Task: estimate the r²SCAN+rVV10 result for Sc<sub>2</sub>Ge<sub>2</sub>Se<sub>5</sub> (space group P-3m1).
Answer: formation energy -1.12 eV/atom

Task: estimate the HSE06@PBE result for SnZnS2 (space group R3m) (+2.4% biaxial strain in the (0001) plane, other dimensions held).
Answer: theoretical smallest direct gap 1.406 eV

Task: estimate the DFT (PBEsol) result for a two-dimensional crystal of ZrSnSe<sub>4</sub> (zirconium tin selenide).
Answer: work function 5.83 eV

Task: estimate the DFT-LDA result for Na3OI (space group Pm-3m).
Answer: volume 19.3 Å³/atom

Q: What does DFT (PBE) give for a two-dimensional crystal of MoSTe (+1.5% in-plane biaxial strain)?
A: The theoretical band gap is 0.75 eV.

Q: What does DFT-LDA give for PbSnF2I2 (space group P4mm)?
A: The mean electron effective mass is 0.34 m_e.

Task: estimate the DFT-LDA result for TaNbCN (space group R-3m) (R-3m order with 25% unlike pairs).
Answer: theoretical band gap 0.00 eV

Q: What does Stillinger-Weber (force field) give for ordered Cd<sub>0.5</sub>Zn<sub>0.5</sub>Te (space group P-4m2) (remark: without LO-TO splitting)?
A: The highest zone-center phonon frequency is 262 cm-1.

Q: What does HSE06@PBE give for GeSiO4 (space group P-421m) (+2.4% biaxial strain in the (001) plane, other dimensions held)?
A: The theoretical smallest direct gap is 4.434 eV.

Task: estimate the DFT (PBEsol) result for moissanite-6H (silicon carbide).
Answer: hole mass (harmonic mean over directions) 0.624 m_e
Experiment gives it a hole mass of 1 m_e (6H, p-type, Hall measurements).

Q: What does DFT (PBEsol) give for ordered GaSbP<sub>0.5</sub>As<sub>1.5</sub> (space group Cm)?
A: The mean distance from the Sb site to its 4 nearest neighbours is 2.809 Å.

Task: estimate the DFT (PBEsol) result for W<sub>3</sub>TeO<sub>12</sub> (space group Amm2).
Answer: density 6.574 g/cm³, mean distance to the nearest neighbour 1.869 Å, lattice constant a 5.365 Å, lattice constant b 10.73 Å, lattice constant c 7.648 Å and mean distance from the Te site to its 5 nearest neighbours 1.899 Å

Task: estimate the rVV10+U result for Ba<sub>2</sub>SrPb<sub>3</sub>O<sub>9</sub> (barium strontium lead oxide) (space group Pm).
Answer: density of states within about 0.4 eV of the Fermi level 0.409 states/eV per atom

Task: estimate the DFT (PBEsol) result for ordered In<sub>0.5</sub>Al<sub>1.5</sub>O<sub>3</sub> (space group R3) (ε<sub>biax</sub> = +2% in the (0001) plane, all other strains zero) (remark: without LO-TO splitting).
Answer: highest zone-center phonon frequency 662 cm-1

Q: What does r²SCAN+D3(BJ)-ATM+SOC give for AuAlBr<sub>4</sub> (gold aluminum bromide) (space group R-3m)?
A: The density of states within about 0.2 eV of the Fermi level is 0.904 states/eV per atom.

Q: What does DFT (PBE) give for GeHfO<sub>4</sub> (space group P2<sub>1</sub>/c)?
A: The transverse speed of sound in a polycrystal is 3.703 km/s and the elastic Debye temperature is 549.1 K.

Task: estimate the DFT (PBEsol) result for PbSn<sub>4</sub>Se<sub>5</sub> (lead tin selenide) (space group I4/mmm) (+0.8% equibiaxial strain in (001)).
Answer: energy relative to the unstrained cell 1.531 meV/atom and mean in-plane stress, positive in tension 1.165 GPa

Q: What does PBE+D3(BJ) give for SrHgPBr (space group Pmm2) (uniaxial strain ε = +1% along [010]) (remark: doubtful)?
A: The mean electronic relative permittivity is 7.713 and the long-wavelength refractive index (mean over directions) is 2.777.

Q: What does DFT (r2SCAN) give for ordered K<sub>0.5</sub>Rb<sub>0.5</sub>AlGeO<sub>4</sub> (space group P3) (+3% equibiaxial strain in (0001))?
A: The energy relative to the unstrained cell is 8.814 meV/atom and the mean in-plane stress, positive in tension is 3.133 GPa.

Q: What does DFT-LDA give for tiemannite (mercuric selenide) (remark: without LO-TO splitting)?
A: The highest zone-center phonon frequency is 137 cm-1.
As measured, it has a highest zone-centre phonon of 132 cm⁻¹ (far-infrared reflectivity).

Q: What does DFT (PBE) give for hcp titanium?
A: The volume is 17.3 Å³/atom.
In the lab, it shows a volume of 17.66 Å³/atom (diffraction).

Q: What does GFN1-xTB (tight binding) give for NbWSSe<sub>3</sub> (space group P3m1)?
A: The elastic constant C33 is 96.03 GPa and the elastic constant C44 is 2.45 GPa.

Q: What does DFT (PBEsol) give for intermetallic Mg<sub>6</sub>ZnSn (space group P4/mmm)?
A: The density of states within about 0.2 eV of the Fermi level is 0.418 states/eV per atom.

Task: estimate the PET-OMat-S (machine-learned potential) result for intermetallic ErYZnCd (space group F-43m).
Answer: lowest optical phonon at the zone centre (negative if imaginary) 81.19 cm⁻¹